DFT results

Formula  Symmetry  Case  experiment  Method  Remark  Result
Sn3ZrS8  -  two-dimensional structure, +2.4% biaxial strain in its plane  -  PBEsol  -  mean electron mass 0.39 electron masses
hexagonal TiO2  P6222  +2% biaxial strain in the (10-10) plane, other dimensions held  unstrained TiO2 (anatase, I41/amd): band gap 3.2 eV (bulk value)  B3LYP  -  theoretical band gap 4.9 eV
cubic AlMo6Ge  Pm-3  -  -  PET-MAD-S 1.6 (machine-learned potential)  -  volume 15 Å³ per atom
ZrAgZnC2  I-4m2  at 6 GPa  -  PBE  -  volume 18 Å³ per atom
4H-SiC  -  -  SiC (51-layer polytype, R3m): volume 10.34 Å³/atom (diffraction)  SevenNet-0 (machine-learned potential)  -  volume 10 Å³ per atom
rhombohedral ZnGaScO4  R3m  -  -  HSE06  -  theoretical band gap 4.0 eV
hexagonal WS2  P63/mmc  +1.6% biaxial strain in the (0001) plane, other dimensions held  -  PBE+D3(BJ)  -  mean distance to the nearest neighbour 2.419 Å; shortest distance from S to its first shell of neighbours 2.419 Å; longest distance from S to its first shell of neighbours 2.419 Å
monoclinic Ag8LuKSb4  C2/m  at 6 GPa  -  PBE  -  volume 21 Å³ per atom
hexagonal KLaO2  P63/mmc  at 0.5 GPa  KLaO2 (R-3m) at ambient pressure: volume 18.49 Å³/atom (diffraction)  PBEsol  -  volume 22 Å³ per atom
hexagonal WSSe  P-6m2  +1% biaxial strain in the (0001) plane  WSSe (P3m1): optical gap 1.84 eV (film, 1 layer, photoluminescence band centre)  HSE06  -  theoretical band gap 1.1 eV
GaAlBP3  C2221  -  -  PBE  -  energy of formation -0.4 eV per atom
ScGe2SbTe5  P3m1  -  -  LDA  -  energy of formation -0.4 eV per atom
rhombohedral ordered Ta0.5Nb0.5C  R-3m  -2.25% uniaxial strain along [1-100]  -  PBE  -  theoretical band gap 0.0 eV
SnGeSiN4  Pm  +2% biaxial strain in the (001) plane  -  PBE+D3(BJ)  -  theoretical smallest direct gap 1.402 eV
orthorhombic GeSi2O6  C222  -1% uniaxial strain along [001]  -  LDA  -  energy relative to the unstrained cell 0.366 meV/atom; uniaxial stress, positive in tension -0.739 GPa
monoclinic Sn8Cu3Au5  P2/m  +2% uniaxial strain along [001]  -  PET-MAD-S 1.6 (machine-learned potential)  -  volume 21 Å³ per atom
orthorhombic Zn2CdMgO4  Amm2  +0.75% uniaxial strain along [010]  -  r2SCAN+D3(BJ)  -  mean electron mass 0.23 electron masses
Janus SnSSe  P3m1  -  -  PBE+D3(BJ)  -  lowest optical phonon at the zone centre (negative if imaginary) 142.4 cm⁻¹
Bi3SbTe6  -  sheet  -  PBEsol  -  lattice constant a 4.309 Å; lattice constant b 7.474 Å; mean distance to the nearest neighbour 3.037 Å; height between the outermost atoms 7.484 Å
monoclinic HfSiO4  C2  -  -  LDA  -  mean electron mass 0.66 electron masses
cubic InAgPdMn  F-43m  -  -  PBE  -  density of states at the Fermi level 0.477 states/eV per atom; mean Fermi velocity 6.888 10⁵ m/s; spin polarisation near the Fermi level -27.58 %; largest spin moment on one atom 3.822 μB
MoAg  Cmmm  -  -  PBE  without LO-TO splitting  top optical phonon 197 cm⁻¹
orthorhombic HfGe2  Cmcm  -  volume 18.03 Å³/atom (diffraction)  PBEsol  -  volume 17 Å³ per atom
tetragonal Cu6Ca2P5  I4/mmm  -2% biaxial strain in the (001) plane  unstrained Cu6Ca2P5 (I4/mmm): a = 4.015, c = 24.657 Å  PBE  -  lattice constant a 3.933 Å; lattice constant c 25.10 Å; density 5.272 g/cm³; mean distance to the nearest neighbour 2.435 Å; shortest distance from Ca to its first shell of neighbours 2.983 Å; longest distance from Ca to its first shell of neighbours 3.195 Å